Hf1 O9 Sr3 Zr2 (P-3m1, No. 164)
functional: revTPSS
remark: doubtful: it includes the strain energy of another functional's geometry
formation enthalpy: -3.33 eV atom⁻¹

Al1 Ga1 In3 Sb5 (R3m, No. 160)
functional: LDA
formation enthalpy: -0.10 eV atom⁻¹

Ge1 O6 Si2 (C222, No. 21), biaxial ε∥ = +3.6%, (100) plane
functional: GGA-PBEsol
atomic volume: 15.1 Å^3/atom

ordered Cs0.5Na0.5F (R-3m, No. 166)
functional: PBE+D3(BJ)
atomic volume: 19.3 Å^3/atom

Co2 Ir1 Ni1 Si8 (C2/m, No. 12)
functional: GFN1-xTB (tight binding)
atomic volume: 14.6 Å^3/atom

Al5 W1 (P6322, No. 182), [0001] axis strained uniaxially by +1.6%
functional: r²SCAN
mean ε_trans: -0.290 %

Mn2 O4 Tl1 (Pnma, No. 62)
functional: r²SCAN
net magnetic moment μ: 1.00 μ_B/atom

BaCl2 (Fm-3m), on the lattice of SrCl2
functional: r²SCAN
Poisson's ratio νH in the Hill approximation: 0.395
polycrystalline longitudinal sound velocity: 4.478 km s⁻¹
polycrystalline shear wave velocity: 1.869 km s⁻¹
elastic Debye temperature θD: 206.1 K

NaLiTa2O6 (R3)
functional: AM05
hole effective mass mh* harmonically averaged over directions: 2.646 m0

Ni2ReSn (Fm-3m)
functional: GGA-PBE
theoretical energy band gap: 0.00 eV

Cd2 La1 N4 Ta1 (I-4m2, No. 119), at p = 6 GPa
functional: GGA-PBEsol
atomic volume: 13.5 Å^3/atom

Ga1 In1 Se1 Te1 (P42/mcm, No. 132)
functional: PW91
remark: doubtful: it includes the strain energy of another functional's geometry
energy per atom referenced to the Fmmm atomic arrangement: 0.386 meV/atom

ordered TiGe0.25Si1.75 (C2, No. 5), [001] axis strained uniaxially by +2%
functional: LDA
remark: doubtful: the average over energy may be far from the value at the Fermi level itself, and can even change the other way
DOS within ~0.4 eV of EF: 0.365 states/eV per atom

cubic perovskite CdTiO3 (Pm-3m, No. 221)
functional: GGA-PBE
remark: doubtful: the gap is so narrow that the bands may be crossed or inverted
theoretical energy band gap: 0.05 eV
expt.: CdTiO3 (Pnma): band gap 2.8 eV (powder, diffuse reflectance)

Al2 In1 N4 Sc1 (I-4, No. 82), biaxial ε∥ = -3%, (001) plane
functional: GW (G0W0 from PBE)
theoretical smallest direct gap: 3.931 eV

CdCuS2 (P3m1)
functional: PET-MAD-S 1.6 (machine-learned potential)
second-order elastic constant C44: 11.66 GPa
Poisson's ratio νH in the Hill approximation: 0.380
polycrystalline longitudinal sound velocity: 4.372 km s⁻¹
polycrystalline shear wave velocity: 1.926 km s⁻¹
elastic Debye temperature θD: 234.7 K

body-centered cubic Na
functional: GGA-PBEsol
atomic volume: 36.3 Å^3/atom
expt.: volume 37.71 Å³/atom (5 K, diffraction)

Al1 Cu1 Ti2 (P4/mmm, No. 123), biaxial ε∥ = +1%, (001) plane
functional: r²SCAN
atomic volume: 15.2 Å^3/atom

Fe1 Mn2 Pt1 (Pmmm, No. 47)
functional: GGA-PBE
remark: not the ground state
DOS within ~0.2 eV of EF: 1.410 states/eV per atom
average Fermi velocity: 2.526 10⁵ m/s
largest atomic spin magnetic moment: 0.000 Bohr magnetons

Hg1 S2 Se2 Zn3 (Amm2, No. 38)
functional: GLLB-SC
hole effective mass mh* harmonically averaged over directions: 0.279 m0

Be2 S4 Se1 Zn3 (R3m, No. 160), [11-20] axis strained uniaxially by +0.8%
functional: GGA-PBEsol
hole effective mass mh* harmonically averaged over directions: 0.475 m0
strain energy per atom: 0.335 meV/atom
σ_uniaxial (tensile > 0): 0.843 GPa

Hf2 Pt1 Si4 V1 (Pm, No. 6), [100] axis strained uniaxially by +1%
functional: r²SCAN
atomic volume: 16.0 Å^3/atom

Bi1 O2 Te1 Y1 (I4mm, No. 107), [100] axis strained uniaxially by +1.6%
functional: PBE+D3(BJ)
strain energy per atom: 2.018 meV/atom
σ_uniaxial (tensile > 0): 2.174 GPa

gray selenium (Se), biaxial ε∥ = +0.8%, (10-10) plane
functional: vdW-DF-cx
theoretical energy band gap: 0.29 eV
expt.: unstrained Se (P3121): band gap 1.8 eV (0 K)